DFT results

| compound | space group | system | experimental value | method | remark | result |
|---|---|---|---|---|---|---|
| Sr3LaCd4 | Im-3m | - | - | DFT (r2SCAN) | - | formation energy -0.36 eV atom⁻¹ |
| SnP$_2$Se$_2$S$_4$ | P1, no. 1 | - | - | hybrid DFT (HSE06) | - | computed direct band gap 1.72 eV |
| MnVO$_4$ | Imma, no. 74 | - | - | r2SCAN+U | - | formation energy -2.12 eV atom⁻¹ |
| SrCo2BeSi | I4mm | - | - | DFT (r2SCAN) | - | magnetic moment per atom 0.00 μB per atom |
| CuI | Cm, no. 8 | - | CuI (γ, F-43m): band gap = 3.1 eV (direct) | hybrid DFT (HSE06) | - | computed bandgap energy 0.53 eV |
| ZnNi3CoO4(PO4) | Cm | - | - | DFT (r2SCAN) | - | magnetic moment per atom 0.14 μB per atom |
| Ni$_6$Si$_2$B | P$\bar{6}$2m, no. 189 | - | - | DFT (PBE) | - | ρ$_{calc}$ 7.48 g/cm3; ΔE vs. competing phases -15 meV atom⁻¹; cohesive energy of the solid 5.36 eV atom⁻¹; DOS at the Fermi level 0.46 per eV per atom |
| Ca$_2$FeCo$_2$Ge$_5$ | Ibam, no. 72 | - | - | DFT (r2SCAN) | - | maximum magnetic moment on an individual atom 2.63 Bohr magnetons; J$_s$ 0.17 T; abs(P(E$_F$)) 0.0 %; ferromagnetic stabilization energy relative to the lowest competing magnetic order 19 meV per magnetic atom |
| EuCuBi | P63/mmc | - | saturation moment per atom = 2.43 μB (hexagonal ZrBeSi-type, single crystal, in a saturating field, along c, 2 K, isothermal magnetisation up to 16 T) | DFT (r2SCAN) | - | maximum magnetic moment on an individual atom 6.91 Bohr magnetons; J$_s$ 1.04 T; abs(P(E$_F$)) 94 %; ferromagnetic stabilization energy relative to the lowest competing magnetic order 4 meV per magnetic atom |
| PrMn2As3O12 | P3 | - | - | DFT (r2SCAN) | - | ρ$_{calc}$ 5.47 g/cm3; ΔE vs. competing phases 35 meV atom⁻¹ |
| Lu$_3$GeN | Pm$\bar{3}$m, no. 221 | - | - | DFT (PBE) | - | ρ$_{calc}$ 10.50 g/cm3; ΔE vs. competing phases 191 meV atom⁻¹; cohesive energy of the solid 5.23 eV atom⁻¹; DOS at the Fermi level 0.58 per eV per atom |
| Si3B2C3S2 | P3m1 | - | - | r2SCAN+rVV10 | - | magnetic moment per atom 0.00 μB per atom |
| delafossite YCuO$_2$ | R$\bar{3}$m, no. 166 | - | - | DFT (r2SCAN) | - | ρ$_{calc}$ 5.00 g/cm3; cohesive energy of the solid 6.02 eV atom⁻¹ |
| Sm$_2$Mo$_2$C$_3$ | C2/m, no. 12 | - | - | DFT (r2SCAN) | 4f moments left out | magnetic moment per atom 0.00 μB per atom |
| PdCr3O8 | C2/m | - | - | DFT (r2SCAN) | - | volume 12.2 Å^3/atom |
| Sr$_2$ScF$_7$ | P2$_1$/c, no. 14 | - | - | DFT (r2SCAN) | - | computed direct band gap 7.20 eV |
| Na2LiAlF6 | Fm-3m | - | - | PBE0 | - | computed bandgap energy 9.80 eV |
| HgCl | I4/mmm, no. 139 | - | - | a fit to the RPA's screening (on r2SCAN's bands) | - | range-separation parameter μ 1.24 Å⁻¹ |
| CsCl-type InSb | - | - | InSb (cubic, F-43m): formation enthalpy = -30.5 kJ/mol (298 K) | DFT (r2SCAN) | - | formation energy 0.14 eV atom⁻¹ |
| BiHf2NbO8 | P1 | - | - | hybrid DFT (HSE06) | - | computed direct band gap 4.01 eV |
| CsCuCl$_3$ | C2/c, no. 15 | - | CsCuCl3 (P6122): volume = 26.94 Å³/atom (diffraction) | DFT (r2SCAN) | - | volume 27.8 Å^3/atom |
| KTlI2 | R-3m | - | - | DFT (r2SCAN) | - | formation energy -1.23 eV atom⁻¹ |
| NiFeCl$_4$ | Imma, no. 74 | - | - | r2SCAN+rVV10 | - | computed bandgap energy 0.76 eV |
| CuVO$_3$ | C2/m, no. 12 | spin polarization neglected | - | DFT (r2SCAN) | - | volume 10.9 Å^3/atom |
| Na$_2$Fe(CO$_3$)$_2$ | P$\bar{1}$, no. 2 | - | - | r2SCAN+U | - | magnetic moment per atom 0.00 μB per atom |
| Ag$_2$WO$_4$ | Pbam, no. 55 | - | - | r2SCAN+rVV10 | - | volume 12.8 Å^3/atom |
| CoO(OH) | Fdd2, no. 43 | - | - | r2SCAN+rVV10 | - | magnetic moment per atom 0.00 μB per atom |
| NaPd$_2$H$_4$ | I4$_1$/a, no. 88 | - | - | DFT (r2SCAN) | - | ρ$_{calc}$ 5.54 g/cm3; cohesive energy of the solid 2.87 eV atom⁻¹; DOS at the Fermi level 0.12 per eV per atom |
| KOsNBr$_4$ | P4/nmm, no. 129 | - | - | DFT (PBE) | - | formation energy -0.53 eV atom⁻¹ |
| KCoS$_2$ | Cmcm, no. 63 | - | - | DFT (r2SCAN) | - | maximum magnetic moment on an individual atom 2.15 Bohr magnetons; J$_s$ 0.00 T; ferromagnetic stabilization energy relative to the lowest competing magnetic order -322.8 meV per magnetic atom |
| half-Heusler TiNiPb | - | - | - | DFT (r2SCAN) | - | compression modulus 125 GPa |
| MgCoO$_3$ | R$\bar{3}$, no. 148 | - | - | DFT (r2SCAN) | - | maximum magnetic moment on an individual atom 0.76 Bohr magnetons; J$_s$ 0.00 T; ferromagnetic stabilization energy relative to the lowest competing magnetic order -10 meV per magnetic atom |